{"formula": "delta-Al3Ni2", "sg": "P-3m1", "xc": "PBEsol", "volume [Å³ per atom]": 13.5}
{"formula": "Al2PSb", "sg": "P-4m2", "case": "at 2 GPa", "xc": "PBE+D3", "volume [Å³ per atom]": 24.1}
{"formula": "AlSb", "sg": "F-43m", "xc": "PBEsol", "volume [Å³ per atom]": 29.2, "expt.": "volume 28.86 Å³/atom (diffraction)"}
{"formula": "rock-salt sodium iodide", "xc": "PBEsol", "volume [Å³ per atom]": 32.6, "expt.": "volume 33.90 Å³/atom (diffraction)"}
{"formula": "InAl2PAs2", "sg": "P3m1", "case": "-2.25% uniaxial strain along [1-100]", "xc": "GFN1-xTB (tight binding)", "volume [Å³ per atom]": 22.8}
{"formula": "barium monosilicide", "sg": "Cmcm", "xc": "r2SCAN", "volume [Å³ per atom]": 31.6, "expt.": "volume 30.97 Å³/atom (diffraction)"}
{"formula": "Ru2GeSi", "sg": "P4/mmm", "xc": "PBEsol", "volume [Å³ per atom]": 12.9}
{"formula": "L12 Pt3Sn", "sg": "Pm-3m", "case": "at 6 GPa", "xc": "LDA", "volume [Å³ per atom]": 15.3, "expt.": "Pt3Sn (Pm-3m) at ambient pressure: volume 16.00 Å³/atom (diffraction)"}
{"formula": "GaBAs2", "sg": "R3m", "xc": "MACE-MPA-0+D3(BJ) (machine-learned potential)", "volume [Å³ per atom]": 18.1}
{"formula": "B1 titanium(IV) carbide", "case": "+1.6% biaxial strain in the (001) plane", "xc": "PBEsol", "volume [Å³ per atom]": 10.1, "expt.": "unstrained TiC (Fm-3m): volume 10.13 Å³/atom (diffraction)"}
{"formula": "TiWRuC", "sg": "P63mc", "xc": "PET-OMat-S (machine-learned potential)", "volume [Å³ per atom]": 12.9}
{"formula": "rock-salt CsCl", "sg": "Fm-3m", "xc": "r2SCAN", "volume [Å³ per atom]": 43.0, "expt.": "volume 43.24 Å³/atom (diffraction)"}
{"formula": "β-strontium carbodiimide", "sg": "R-3m", "case": "+1.6% biaxial strain in the (0001) plane", "xc": "PET-OMAD-S (machine-learned potential)", "volume [Å³ per atom]": 17.2, "expt.": "unstrained SrCN2 (R-3m): volume 17.12 Å³/atom (293 K, diffraction)"}
{"formula": "elemental bismuth-I", "xc": "LDA", "volume [Å³ per atom]": 33.9, "expt.": "volume 35.39 Å³/atom (diffraction)"}
{"formula": "beta-Sn", "sg": "I41/amd", "case": "-2.4% biaxial strain in the (001) plane", "xc": "GFN1-xTB (tight binding)", "volume [Å³ per atom]": 21.3, "expt.": "unstrained Sn (I41/amd): volume 27.05 Å³/atom (diffraction)"}
{"formula": "2H-carborundum", "sg": "P63mc", "case": "+3% biaxial strain in the (10-10) plane", "xc": "PBE", "volume [Å³ per atom]": 11.0, "expt.": "unstrained SiC (P63mc): volume 10.34 Å³/atom (diffraction)"}
{"formula": "body-centered cubic elemental sodium", "case": "+1% biaxial strain in the (110) plane", "xc": "vdW-DF2", "volume [Å³ per atom]": 35.8, "expt.": "unstrained Na (Im-3m): volume 39.49 Å³/atom (293 K, diffraction)"}
{"formula": "beta-trilithium nitride", "case": "+1.5% uniaxial strain along [1-100]", "xc": "WC", "volume [Å³ per atom]": 8.9, "expt.": "unstrained Li3N (P6/mmm): volume 11.36 Å³/atom (diffraction)"}
{"formula": "magnesium carbodiimide", "sg": "R-3m", "xc": "r2SCAN", "volume [Å³ per atom]": 10.8}
{"formula": "lead(II) titanate", "sg": "P4mm", "xc": "PBE", "remark": "doubtful: it relaxed to a cell whose proportions differ from the given one's by over 8%", "volume [Å³ per atom]": 14.1, "expt.": "volume 12.66 Å³/atom (90 K, diffraction)"}
{"formula": "cubic titanium(II) hydride", "case": "-1% biaxial strain in the (001) plane", "xc": "PBEsol", "volume [Å³ per atom]": 7.0, "expt.": "unstrained TiH2 (Fm-3m): volume 7.42 Å³/atom (diffraction)"}
{"formula": "rock-salt lithium bromide", "sg": "Fm-3m", "xc": "PET-OMAD-S (machine-learned potential)", "volume [Å³ per atom]": 19.8, "expt.": "volume 20.81 Å³/atom (diffraction)"}
{"formula": "wurtzite MgS", "sg": "P63mc", "xc": "PBEsol", "volume [Å³ per atom]": 22.5, "expt.": "MgS (Fm-3m): volume 17.61 Å³/atom (diffraction)"}
{"formula": "Ga2AlN3", "sg": "P3m1", "case": "+2% biaxial strain in the (0001) plane", "xc": "PBE", "volume [Å³ per atom]": 11.8}